Calculated properties

| Formula | Space group | Case | Functional | Remark | Calculated minimum vertical band gap [eV] | experimental value |
|---|---|---|---|---|---|---|
| InGaAlSb3 | No. 44 | (100) surface plane, 4.4 Å film | PBE+D3 | - | 1.040 | - |
| hafnium trisulphide | No. 11 | sheet, 1 layer | PBE0@PBE | - | 2.756 | HfS3 (monoclinic ZrSe3-type, P21/m): smallest direct gap = 2.3 eV (nanostructure, UV-vis-NIR absorption) |
| SnGeSe2 | Pmc21 | sheet, 1 layer | HSE06@PBE | - | 1.700 | - |
| In3P2As | No. 44 | (100) surface plane, 4.2 Å film | HSE06@PBE | - | 2.327 | - |
| beta-TaNO | No. 14 | (001) surface plane, 10.3 Å film | vdW-DF-C09 | - | 1.790 | bulk TaNO (P21/c): smallest direct gap = 2.67 eV (powder, optical) |
| CdP4 | P21/c | (010) surface, 7.7 Å film | hybrid DFT (HSE06) | doubtful: the cells may differ in a second way, such as a distortion that only some of them made, so their differences needn't come from the stated change | 1.120 | bulk CdP4 (P21/c): band gap = 0.91 eV |
| Sn3S2Se4 | No. 146 | sheet, 2 layers | PBE+D3(BJ) | - | 0.966 | - |
| RbYS2 | No. 166 | (11-20) surface plane, 8.2 Å film | DFT (PBE) | - | 2.509 | - |
| ordered Sn0.25Si0.75 | No. 12 | (110) surface plane, 7.7 Å film, hydrogen-capped | PBE0@PBE | - | 3.597 | - |
| cadmium dichloride | No. 166 | sheet, 2 layers | HSE06@PBE | - | 5.065 | bulk CdCl2 (R-3m): band gap = 6.4 eV (single crystal, near-normal-incidence reflectance) |
| CdZnSSe | R3m | (11-20) surface, 12.0 Å film | HSE06@PBE | - | 2.351 | Cd0.5Zn0.5S0.5Se0.5 (wurtzite, P63mc): band gap = 2.43 eV (film, 300 K, optical transmission) |
| indium(II) selenide | No. 160 | - | HSE06@PBE | - | 0.889 | smallest direct gap = 1.35 eV (rhombohedral) |